At the AM05 level, In2Te5 in I4/m shows a calculated E_gap of 0.93 eV.
According to PET-OMat-S (machine-learned potential), In7AlN7As in Pm, monoclinic has an isotropic shear modulus μ (Hill approximation) of 45.12 GPa, a Young's modulus (Voigt–Reuss–Hill average) of 118.6 GPa, a Poisson's ratio (Voigt–Reuss–Hill average) of 0.315, a H_V (empirical estimate) of 6.813 GPa, a polycrystalline P-wave velocity of 5.165 km/s and an aggregate shear-wave velocity V_S of 2.687 km/s.
According to PBE, cubic NbN has an electronic DOS in a window of about ±0.2 eV centered on the Fermi energy of 0.442 states/eV per atom and an average v_F of 8.683 10⁵ m/s.
At the r²SCAN level, ordered Hf0.5Ti0.5MoC2 in C2/m, monoclinic (uniaxial strain ε = -2% along [010]) shows a lattice parameter a of 10.45 Å, a b of 3.032 Å, a unit-cell parameter c of 5.461 Å, a D_calc of 9.083 g/cm3, an average distance from each atom to its closest neighbor of 2.149 Å and a shortest center-to-vertex distance in the C coordination polyhedron of 2.118 Å.
At the WC level, FeNi3GaAl3 in P4mm shows a cell volume per atom of 11.8 Å^3/atom.
As measured, In (I4/mmm) has a shear modulus of 3.68 GPa (A6), a Young's modulus of 10.6 GPa (tetragonal (tI2), 298 K), a C11 of 44.5 GPa (single crystal, 293 K), a C12 of 40.06 GPa (tetragonal, single crystal, 300 K, adiabatic), a C13 of 40.4 GPa (tetragonal, single crystal, 300 K, adiabatic) and a C33 of 45.3 GPa (bct, single crystal, 300 K). At the MACE-MPA-0 (machine-learned potential) level, In in I4/mmm, tetragonal (remark: doubtful) shows an isotropic shear modulus μ (Hill approximation) of 3.20 GPa, a Young's modulus (Voigt–Reuss–Hill average) of 9.27 GPa, a C11 of 35.88 GPa, a C12 of 23.69 GPa, a C13 of 28.16 GPa and a C33 of 31.10 GPa.
In experiments on SnTe (Fm-3m), the density is 6.445 g/cm³ (single crystal, 300 K). At the rev-vdW-DF2 level, SnTe (tin telluride) in Cmcm, orthorhombic shows a D_calc of 6.423 g/cm3, an average distance from each atom to its closest neighbor of 2.944 Å, a lattice parameter a of 4.513 Å, a b of 12.37 Å, a unit-cell parameter c of 4.563 Å and an average of the 5 shortest interatomic distances from the Te site of 3.157 Å.
Measurements on YFe3 (R-3m) find a = 5.133, c = 24.6 Å (PuNi3 type). At the PBEsol level, the Y-Fe compound YFe3 in R-3m, rhombohedral shows a lattice parameter a of 4.981 Å, a unit-cell parameter c of 23.82 Å, a D_calc of 7.487 g/cm3, an average distance from each atom to its closest neighbor of 2.524 Å, a shortest center-to-vertex distance in the Y coordination polyhedron of 2.876 Å and a distance from yttrium to the furthest atom in its first coordination sphere of 3.381 Å.
According to PBE, Sn2PbSi (tin lead silicide) in P3m1, trigonal (remark: without LO-TO splitting) has a highest phonon wavenumber at q = 0 (without LO–TO splitting) of 397 cm⁻¹.
According to LDA (VWN), SnTiTe4 in P-3m1 (at 4.5 GPa) has an electronic DOS in a window of about ±0.2 eV centered on the Fermi energy of 0.598 states/eV per atom.
At the PBEsol level, the Ag-Cu-Pd-Sn compound AgCuPdSn in R3m, rhombohedral (under 3 GPa pressure) shows a cell volume per atom of 15.6 Å^3/atom.
At the r²SCAN level, the Zr-Nb-Al compound Zr2NbAl9 in C2/m, monoclinic (in the Ti2NbAl9 lattice) shows an average distance from each atom to its closest neighbor of 2.685 Å and an average of the 12 shortest interatomic distances from the Zr site of 2.823 Å.
According to PET-MAD-S 1.6 (machine-learned potential), HfZrSiGe in Pm (+2% biaxial strain in the (001) plane, other dimensions held) has an energy relative to the unstrained structure of 12.63 meV per atom and a mean in-plane stress σ_∥ (positive = tensile) of 5.447 GPa.
According to rev-vdW-DF2, MnTiO2Br2 in Pmm2 (-1% biaxial strain in the (001) plane) has a magnetic moment of 0.83 Bohr magnetons per atom.
According to PBEsol, ordered MgGe0.5Si0.5O3 in R3, rhombohedral has a lattice parameter a of 4.860 Å, a unit-cell parameter c of 13.64 Å, a D_calc of 4.381 g/cm3, an average distance from each atom to its closest neighbor of 1.853 Å, a shortest center-to-vertex distance in the Si coordination polyhedron of 1.777 Å and a distance from silicon to the furthest atom in its first coordination sphere of 1.846 Å.
According to r²SCAN, fcc Pd has an electronic DOS in a window of about ±0.2 eV centered on the Fermi energy of 2.062 states/eV per atom and an average v_F of 2.889 10⁵ m/s.
Experimentally, unstrained Zr0.5Ti0.5O2 (orthorhombic, Pbcn) has a density of 5.06 g/cm³. According to PBEsol, ordered Zr0.5Ti0.5O2 in P2/c, monoclinic (biaxially strained by +2% in the (010) plane) has a lattice parameter a of 5.586 Å, a b of 5.362 Å, a unit-cell parameter c of 5.876 Å, a D_calc of 4.333 g/cm3, an average distance from each atom to its closest neighbor of 1.951 Å and a shortest center-to-vertex distance in the Zr coordination polyhedron of 2.054 Å.
At the PBEsol level, YSc2InN4 (yttrium scandium indium nitride) in Pmm2, orthorhombic (biaxially strained by +1% in the (001) plane) shows a cell volume per atom of 12.5 Å^3/atom.
According to HSEsol, CuFeRh2F12 in P-1 has a magnetic moment of 0.44 Bohr magnetons per atom.
At the MACE-MPA-0 (machine-learned potential) level, K2HgSnCl6 (potassium mercury tin chloride) in P4/mmm, tetragonal shows a cell volume per atom of 32.2 Å^3/atom.
At the LDA level, a 2D form of ordered Sb2S1.5Se1.5 (isotropic in-plane strain of +2%) (remark: doubtful) shows an IP of 5.69 eV.
Experimentally, unstrained NaMgF3 (Pnma) has a volume of 11.16 Å³/atom (75 K, diffraction). According to PBEsol, perovskite NaMgF3 in Pnma, orthorhombic (uniaxial strain ε = +4.5% along [100]) has a cell volume per atom of 11.5 Å^3/atom.
According to GLLB-SC, ordered In0.5Ga1.5O3 in Cm, monoclinic (uniaxial strain ε = -2% along [100]) has an electron band mass of 0.27 m_e.
At the MACE-MPA-0+D3(BJ) (machine-learned potential) level, In2PN in P-4m2, tetragonal shows a cell volume per atom of 19.9 Å^3/atom.
According to PBEsol, CaGe2 (calcium germanide) in P6_3mc, hexagonal has an electronic DOS in a window of about ±0.2 eV centered on the Fermi energy of 0.121 states/eV per atom.
According to PBEsol, the Ru-Mo-Ni compound RuMoNi6 in P-6m2, hexagonal (under 2.5 GPa pressure) has an electronic DOS in a window of about ±0.2 eV centered on the Fermi energy of 1.379 states/eV per atom.
According to PET-OMat-S (machine-learned potential), the Co-Pt-Ni compound Co3Pt3Ni2 in Pmm2, orthorhombic has an isotropic shear modulus μ (Hill approximation) of 87.71 GPa, a Young's modulus (Voigt–Reuss–Hill average) of 224.1 GPa, a Poisson's ratio (Voigt–Reuss–Hill average) of 0.277, a polycrystalline P-wave velocity of 4.465 km/s, an aggregate shear-wave velocity V_S of 2.478 km/s and an elastic Debye temperature θ_D of 351.5 K.
According to PBEsol, ZnSbPO in P4/nmm, tetragonal (under 3 GPa pressure) has a cell volume per atom of 15.2 Å^3/atom.
At the PET-MAD-S 1.6 (machine-learned potential) level, CoNiSi4 in C2/m (+4.5% shear strain between [010] and [001]) shows an energy relative to the unstrained structure of 6.959 meV per atom and a shear stress σ_s of 3.910 GPa.
According to revPBE, the Li-Mg-In compound LiMgIn2 in F-43m, cubic has a calculated E_gap of 0.00 eV.
According to PBEsol, Ca3Ag3P2Bi in P-6, hexagonal has an E_form of -0.72 eV per atom.
In the lab, TiSi (Pnma) shows a = 6.55, b = 3.64, c = 4.99 Å (published cell of synthetic TiSi, on the paper's own axes). In the lab, TiSi (Pnma) at ambient pressure shows a density of 4.32 g/cm³ (X-ray). At the PBEsol level, FeB-type TiSi (under 7.5 GPa pressure) shows a lattice parameter a of 6.336 Å, a b of 3.576 Å, a unit-cell parameter c of 4.899 Å, a D_calc of 4.545 g/cm3, an average distance from each atom to its closest neighbor of 2.434 Å and a shortest center-to-vertex distance in the Si coordination polyhedron of 2.360 Å.